Simulation summary

[GGA-PBEsol] Ge4Si (Imma), (001) in-plane biaxial strain of +3%, no out-of-plane cell relaxation (remark: doubtful): ΔE vs. the undeformed cell = 19.04 meV per atom
[GGA-PBE] zirconium germanate (Pmn2_1): static relative permittivity = 24.1
[rigid-ion Morse (force field)] scandium oxide (R3m), under uniaxial strain of +2.4% in the [11-20] direction: volume = 12.7 Å³/atom; vs observed: unstrained Sc2O3 (Ia-3): volume = 11.80 Å³/atom (diffraction)
[PET-OMat-S (machine-learned potential)] CdZnO2 (R3m), 4 GPa: volume = 14.1 Å³/atom
[r²SCAN] In2Hf2O7 (Fd-3m), 6 GPa: lattice constant a = 10.20 angstrom, theoretical density = 8.748 g cm⁻³, mean nearest-neighbor separation = 2.083 angstrom, mean distance between the hafnium site and the 6 closest atoms = 2.037 angstrom
[PW91] Pt2Ni2GeSi3 (Pm): DOS within ~0.2 eV of EF = 0.315 states/eV per atom
[GGA-PBEsol] AgCuSn2 (Pmma): DOS within ~0.2 eV of EF = 0.358 states/eV per atom
[GGA-PBE] Ir3Pt (Cmmm), under uniaxial strain of +2.4% in the [100] direction: lattice constant a = 5.629 angstrom, b lattice parameter = 7.712 angstrom, c-axis length = 2.753 angstrom, theoretical density = 21.45 g cm⁻³, mean nearest-neighbor separation = 2.753 angstrom, shortest bond length from Ir to its first coordination sphere = 2.753 angstrom